Simulation summary

- Mo3WS8 (Cm), uniaxially strained by +1.5% along [001]: r2SCAN+D3(BJ)-ATM strain energy 2.685 meV/atom, uniaxial stress σ (positive in tension) 3.140 GPa
- Hf2VRu3As3 (Ima2): PBE magnetic moment 0.16 μB per atom
- Sb2IrCoO6 (P4mm): HSE06 largest atomic spin magnetic moment 0.543 μ_B
- Ga4TeSe2S (Cm), +2.4% (001) biaxial strain: HSE06@PBE computed E_g^dir 1.301 eV
- cubic disilver oxide (Pn-3m), at 2 GPa: HSEsol computed E_g^dir 1.169 eV; vs measured: Ag2O (Pn-3m) at ambient pressure: band gap 1.2 eV (approximate value)
- Sn2LaTaO6 (C2/m): PBEsol atomic volume 15.3 Å^3/atom
- Al2GaScSb4 (P4/mmm): revPBE density of states within about 0.2 eV of the Fermi energy 0.493 states/eV per atom
- Bi3SbS3Te3, two-dimensional crystal: PBE+D3 (remark: doubtful) valence band maximum below the vacuum level 5.51 eV
- face-centered cubic palladium, +2% (001) biaxial strain: PBEsol atomic volume 14.7 Å^3/atom; vs measured: unstrained Pd (Fm-3m): volume 14.75 Å³/atom (diffraction)
- IrMn3 (P63/mmc), uniaxially strained by +4.5% along [1-100]: r²SCAN density of states within about 0.2 eV of the Fermi energy 1.054 states/eV per atom
- NbTaNa2O6 (P4/m): HSE06@PBE computed E_g 3.83 eV
- Al6Au4Rb (P-6m2), using the RbAu4In6 cell parameters: r²SCAN density of states within about 0.4 eV of the Fermi energy 0.329 states/eV per atom
- HgCdO2 (P4/mmm): PBEsol atomic volume 13.5 Å^3/atom; vs measured: HgCdO2 (C2/m): volume 15.04 Å³/atom (diffraction)
- PbSnGeSi3N8 (Pm), +1% (001) biaxial strain: PBE strain energy 1.587 meV/atom, average in-plane normal stress (+ tensile, − compressive) 2.095 GPa
- FePd (Pm-3m): EAM (force field) (remark: not the ground state) atomic volume 13.1 Å^3/atom
- FePt2Ni (Pmmm), -2.4% uniaxial strain along [001]: EAM (force field) strain energy 3.372 meV/atom, uniaxial stress σ (positive in tension) -3.731 GPa
- VTi3S5Se3 (P3m1): optB86b-vdW (remark: doubtful: it includes the strain energy of another functional's geometry) heat of formation -1.14 eV atom⁻¹
- Cd4Zn4S7Se (P3m1): PET-OMat-S (machine-learned potential) lowest optical phonon frequency at Γ (imaginary shown as negative) 23.82 cm-1
- Ni5Co3Si8 (Pm): PBE shortest Co–X distance (X in the first shell) 2.256 Å, longest center-to-vertex distance in the Co coordination polyhedron 2.735 Å
- AgLaOSe (P3m1): PBEsol C11 111.8 GPa, C12 89.36 GPa, C13 32.68 GPa, C33 150.3 GPa, C44 -3.25 GPa
- Pt3Co2Rh (P4/mmm), uniaxially strained by +0.5% along [100]: PBE density of states within about 0.2 eV of the Fermi energy 1.351 states/eV per atom, spin polarization near the Fermi level -17.56 %, largest atomic spin magnetic moment 1.980 μ_B, strain energy 0.385 meV/atom, uniaxial stress σ (positive in tension) 1.569 GPa
- GaIn5PAs5 (P3m1): PET-OMat-S+D3(BJ) (machine-learned potential) lowest optical phonon frequency at Γ (imaginary shown as negative) 27.94 cm-1
- ZnPdP4 (Pc), uniaxially strained by -3% along [001]: PBEsol atomic volume 16.4 Å^3/atom
- 27R-carborundum (R3m), uniaxially strained by +3.6% along [1-100]: PBEsol computed E_g^dir 2.962 eV; vs measured: unstrained SiC (cubic, F-43m): smallest direct gap 6.0 eV (300 K)